Simulation summary

Task: estimate the PBE0 result for Ba2 Hf2 O7 Sr1 [I4/mmm, #139].
Answer: magnetic moment 0.00 μB/atom

Task: estimate the DFT (r2SCAN) result for Cs3 Fe1 O3 [P-62m, #189].
Answer: computed band gap 0.98 eV

Task: estimate the hybrid DFT (HSE06) result for Cl2 Sn1 [Fm-3m, #225].
Answer: computed band gap 3.52 eV
Experiment gives Cl2 Sn1 (Pnma) a band gap of 3.9 eV (300 K, diffuse reflectance).

Task: estimate the DFT (r2SCAN) result for C4 Ta3 W1 [Pm-3m, #221].
Answer: crystal density 14.73 g/cc, decomposition energy ΔE_d (compound minus competing phases) 123 meV atom⁻¹, atomisation energy per atom 8.22 eV per atom and total DOS at the Fermi energy 0.35 per eV per atom

Task: estimate the DFT (r2SCAN) result for RbMnCrS2 [P42/mmc].
Answer: E_f -1.10 eV per atom

Task: estimate the hybrid DFT (HSE06) result for Ag1 F4 In1 [I4₁/amd, #141].
Answer: computed direct gap E_g^dir 2.26 eV

Task: estimate the DFT (r2SCAN) result for Ge1 Mn1 Tm1 [Pnma, #62].
Answer: E_f -0.71 eV per atom

Task: estimate the DFT (r2SCAN) result for H1 V2 [C222, #21].
Answer: atomic volume 9.7 Å³/atom

Task: estimate the DFT (r2SCAN) result for AgAuBr2 [C2/m].
Answer: crystal density 6.87 g/cc, decomposition energy ΔE_d (compound minus competing phases) 59 meV atom⁻¹ and atomisation energy per atom 2.49 eV per atom

Task: estimate the DFT (r2SCAN) result for Mg1 N5 Nb1 Ti2 [Cm, #8].
Answer: atomic volume 11.4 Å³/atom

Q: What does r²SCAN+rVV10 give for Al2 As1 O6 Tl1 [P-3, #147]?
A: The crystal density is 5.85 g/cc and the atomisation energy per atom is 5.27 eV per atom.

Task: estimate the DFT (r2SCAN) result for Ac1 La2 S4 [I-42d, #122].
Answer: crystal density 6.03 g/cc, decomposition energy ΔE_d (compound minus competing phases) 46 meV atom⁻¹, atomisation energy per atom 5.77 eV per atom and total DOS at the Fermi energy 0.88 per eV per atom

Q: What does r²SCAN+D4 give for Cl3 O9 P5 [Cm, #8]?
A: The atomic volume is 18.6 Å³/atom.

Task: estimate the DFT (r2SCAN) result for B4 Mn3 Mo1 [Pm, #6].
Answer: magnetic moment 0.94 μB/atom

Q: What does DFT-PBE give for Au1 Rb2 Sn1 [I-42m, #121]?
A: The crystal density is 4.13 g/cc, the decomposition energy ΔE_d (compound minus competing phases) is 25 meV atom⁻¹ and the atomisation energy per atom is 2.20 eV per atom.

Q: What does r²SCAN+U+rVV10 give for KMnCl3 [Pnma]?
A: The compression modulus is 36 GPa.

Task: estimate the DFT (r2SCAN) result for In1 Na1 Te2 [I4/mcm, #140].
Answer: atomic volume 31.8 Å³/atom
In experiments on In1 Na1 Te2 (I4/mcm), the volume is 31.53 Å³/atom (diffraction).

Q: What does r²SCAN+rVV10 give for Rh1 Te4 [Ccce, #68]?
A: The computed band gap is 0.00 eV.

Q: What does DFT (r2SCAN) give for Al1 Nd2 Zn1 [Fm-3m, #225]?
A: The shear modulus G is 32 GPa and the Young's modulus is 80 GPa.

Q: What does DFT-PBE give for F1 O5 Re2 [P4/mmm, #123]?
A: The E_f is -1.75 eV per atom.

Q: What does r²SCAN+rVV10 give for Br2 Ca4 S1 Si1 [Cccm, #66]?
A: The E_f is -1.67 eV per atom.

Q: What does DFT-PBEsol give for Ac1 Au2 [I4₁/amd, #141]?
A: The E_f is -0.76 eV per atom.

Task: estimate the hybrid DFT (HSE06) result for Ca3 Cl3 P1 [Pm-3m, #221].
Answer: computed band gap 2.75 eV

Q: What does DFT (r2SCAN) give for CdSi2Te [P2221]?
A: The computed band gap is 0.00 eV.

Q: What does DFT (r2SCAN) give for K1 Mo1 Nb1 O6 [P2₁/m, #11]?
A: The magnetic moment is 0.00 μB/atom.

Q: What does DFT (r2SCAN) give for In2SeS [R3m]?
A: The magnetic moment is 0.00 μB/atom.

Task: estimate the DFT (r2SCAN) result for B19 Fe10 Mn10 [P1, #1].
Answer: magnetic moment 1.06 μB/atom

Task: estimate the r²SCAN+rVV10 result for Be1 Li1 P1 [P4/nmm, #129].
Answer: E_f -0.66 eV per atom

Q: What does r²SCAN+D4 give for Br1 Li1 [P6₃/mmc, #194]?
A: The crystal density is 3.02 g/cc.
As measured, Br1 Li1 (Fm-3m) has a density of 3464 kg/m³ (298 K).

Q: What does DFT (r2SCAN) give for F9 Hg4 [P-42m, #111]?
A: The computed band gap is 0.00 eV.

Q: What does r²SCAN+rVV10 give for Mn1 O4 V1 [P-1, #2]?
A: The crystal density is 4.78 g/cc and the atomisation energy per atom is 5.68 eV per atom.

Q: What does hybrid DFT (HSE06) give for Cs2 Hg6 S7 [P4₂nm, #102]?
A: The computed band gap is 1.21 eV.
Experimentally, Cs2 Hg6 S7 (P42nm) has a band gap of 1.64 eV (direct).